Calculated properties

- SrPd3Si (space group C2/m): PBEsol N(E) within ~0.4 eV of EF 0.387 states/eV per atom
- Ta2NbWS8 (space group Pmm2), Br substituting for S (site 4 of 4), 1 in 32: optB88-vdW N(E) within ~0.4 eV of EF 0.501 states/eV per atom
- ordered Mg0.5Cd0.5Te (space group Cm): BLYP (remark: doubtful: it includes the strain energy of another functional's geometry) ΔHf -0.78 eV per atom
- CdZn2O3(010) (space group Cc), 5.0 Å thick: HSE06 theoretical smallest valence-to-conduction band gap at the same k-point 2.389 eV
- Ti2ZnO(110) (space group Cmcm), 8.7 Å thick: r2SCAN surface energy γ 1.83 J/m²
- fluorite-type AuIn2: WC (remark: doubtful) N(E) within ~0.4 eV of EF 0.315 states/eV per atom
- BeO (space group P6_3/m), neutral oxygen vacancy, calculated in a cell of 36 atoms: r2SCAN theoretical largest eigenvalue gap in the neighborhood of the Fermi level 4.295 eV, theoretical E_LUMO − E_HOMO 4.295 eV; vs observed: undoped BeO (wurtzite, P63mc): band gap = 10.6 eV
- Ta3Si5C8 (space group Pm), neutral silicon vacancy (site 4 of 5), 32-atom cell, chemical potentials of the pure elements: PET-OMat-S (machine-learned potential) E_form 2.02 eV
- Ca5Y3S8 (space group R-3m), neutral nitrogen interstitial, calculated in a cell of 32 atoms: TM N(E) within ~0.4 eV of EF 0.188 states/eV per atom
- YScAl2N4 (space group R3m): vdW-DF3-opt1 effective mass of electrons 0.31 m_e
- Y6NiBr10(010) (space group P-1), 8.1 Å thick: PBEsol surface energy γ 0.11 J/m²
- La3Pt2Ge2 (space group Immm): r2SCAN theoretical Eg 0.00 eV
- Cd7S2Se3Te2 (space group Cm), arsenic at the tellurium position (site 2 of 2), 1 in every 6 substituted: HSE06 (remark: doubtful: it includes the strain energy of another functional's geometry) ΔE_sub 1.59 eV
- Mg2BiO4 (space group I41/amd), neutral Mg vacancy, 28-atom cell, from the pure elements: PBEsol E_form 6.86 eV
- GaAl2P3(110) (space group C222_1), 5.2 Å thick: r2SCAN surface energy γ 1.15 J/m²
- YNiSn (space group P31m), Al substituting for Sn, 1 in 9: r2SCAN a-axis lattice constant 7.213 angstrom, cell parameter along the c axis 3.916 angstrom, average bond length at the dopant site (4 nearest neighbors) 2.662 angstrom, change in cell volume per atom -1.045 %
- Ba2Ga7Sn (space group P-4m2), neutral gallium vacancy (site 3 of 5), 30-atom cell, chemical potentials of the pure elements: PBEsol E_form 0.73 eV
- La2RhZn3 (space group Pmm2), platinum at the rhodium position, 1 in every 4 substituted: r2SCAN+rVV10 N(E) within ~0.4 eV of EF 0.703 states/eV per atom
- TiCuSb (space group I4/mmm), neutral Ti vacancy, 30-atom cell, from the pure elements: SevenNet-l3i5 (machine-learned potential) E_form 0.36 eV
- RbAgC2 (space group P4/mmm), arsenic at the carbon position, 1 in every 16 substituted: PBEsol net spin magnetic moment per cell 1 μ_B, highest spin moment of any atom 0.318 μ_B
- Pt3Au2 (space group R-3m): TASK N(E) within ~0.2 eV of EF 0.898 states/eV per atom
- MgY2HfO6 (space group R3), neutral yttrium vacancy (site 2 of 2), calculated in a cell of 40 atoms: PBEsol net spin magnetic moment per cell 3 μ_B, highest spin moment of any atom 0.481 μ_B
- cubic perovskite BaSnO3: DSH theoretical largest eigenvalue gap in the neighborhood of the Fermi level 3.760 eV, theoretical E_LUMO − E_HOMO 3.760 eV; vs observed: band gap = 3.1 eV (perovskite)
- BaInSnH (space group P3m1): HSE06 theoretical largest eigenvalue gap in the neighborhood of the Fermi level 0.840 eV, theoretical E_LUMO − E_HOMO 0.840 eV